First-principles data

crystal & space group & system & measured & functional & remark & result \\
\hline
Au6In5 intermetallic & C2/m, #12 & - & - & PBEsol & - & In-site bond distance averaged over the first neighbor shell 2.922 Å \\
Ti3Mo2Al & P4/mmm & - & - & LDA & doubtful: it includes the strain energy of another functional's geometry & formation energy from the elements -0.2 eV per atom \\
CrV2MoN4 & P3m1 & P3m1 order with 4% unlike pairs & - & SevenNet-l3i5 (machine-learned potential) & - & stiffness matrix element C44 97.48 GPa; Γ-point frequency of the computational cell's topmost phonon branch 743.8 cm⁻¹; energy relative to the P3m1 ordering with 9% unlike pairs -20.79 meV per atom; Poisson's ratio ν_H in the Hill approximation 0.310; longitudinal sound speed in the polycrystalline material 8.162 km s⁻¹; polycrystalline transverse sound velocity 4.286 km s⁻¹ \\
scandium indium oxide (ScInO3) & R-3, #148 & - & - & PBEsol & - & Debye temperature derived from elastic moduli 484.9 K \\
ZrCuGa intermetallic & P6_3/mmc, #194 & - & - & RPA@r2SCAN & - & formation energy from the elements -0.5 eV per atom \\
Ba4Hg2AsP3 & P1, #1 & Cm order with 44% unlike pairs & - & GLLB-SC & - & calculated band gap 0.9 eV \\
Mo4ReS9Te & Cm, #8 & -1.6% biaxial strain in the (001) plane & - & HSE03 & - & calculated band gap 0.0 eV \\
Zr2NiRu intermetallic & Pmc2_1, #26 & - & - & HSE06 & - & average volume per atom 17 Å3/atom \\
α-Ta2C & P-3m1, #164 & - & volume 13.77 Å³/atom (293 K, diffraction) & LDA & - & average volume per atom 13 Å3/atom \\
titanium cobalt iridium silicide (TiCo2IrSi5) & P3m1, #156 & +1% biaxial strain in the (0001) plane & - & HSE03 & - & calculated band gap 0.0 eV \\
HfTiAsB & P63mc & on the lattice of HfTiAsP & - & OFR2 & - & electronic DOS in a window of about ±0.2 eV centered on the Fermi energy 0.386 states/eV per atom \\
calcium nickel nitride (CaNiN) & P4_2/mmc, #131 & - & - & LDA & - & formation energy from the elements -0.9 eV per atom \\
lutetium zirconium sulfide (Lu2Zr2S7) & Fd-3m, #227 & - & - & MS0 & - & formation energy from the elements -1.7 eV per atom \\
W3MoSe4Te4 & Pm, #6 & - & - & rev-vdW-DF2 & - & average volume per atom 24 Å3/atom \\
CBrN & P4/nmm, #129 & at 1.5 GPa & - & vdW-DF3-opt1 & - & lowest optical phonon frequency at Γ (imaginary shown as negative) 84.00 cm⁻¹ \\
Sn3ZnO4 & Amm2 & - & - & evGW@r2SCAN & - & calculated band gap 1.8 eV \\
scandium gallium aluminum nitride (Sc2GaAlN4) & I-4, #82 & - & - & evGW0@r2SCAN & - & calculated band gap 4.1 eV \\
Nb2Mn3Al intermetallic & Cmmm, #65 & - & - & PET-OMat-S (machine-learned potential) & - & formation energy from the elements -0.2 eV per atom \\
Si2H2Cl4 & P21/c & at 4 GPa & - & HSE06+D3 & - & calculated lowest direct band-gap energy E_dir 5.752 eV \\
C5H10CdN4O4S2 & P2_12_12_1, #19 & at 4 GPa & - & r2SCAN+D3(BJ) & doubtful & harmonic mean of the directional hole effective masses 3.611 mₑ \\
MgZrAg intermetallic & P4/nmm, #129 & - & - & EAM (force field) & doubtful: it relaxed to a cell whose proportions differ from the given one's by over 8% & Voigt–Reuss–Hill shear modulus 18.49 GPa; E_Hill 50.89 GPa; stiffness matrix element C11 73.20 GPa; stiffness matrix element C12 69.64 GPa; stiffness matrix element C13 65.96 GPa; stiffness matrix element C33 69.64 GPa \\
BaGe7P10 & P1 & on the lattice of BaSi7P10 & - & r²SCAN & - & harmonic mean of the directional hole effective masses 0.601 mₑ \\
Al5PSb4 & I-4, #82 & at 4.5 GPa & - & TASK & doubtful & electron effective mass m* 0.31 mₑ \\
Mn7Pb intermetallic & Fm-3m, #225 & on the lattice of Mn7Ge & - & TM & - & electronic DOS in a window of about ±0.2 eV centered on the Fermi energy 1.048 states/eV per atom; spin polarization P close to the Fermi level -34.24 %; largest on-site spin moment 3.486 μB \\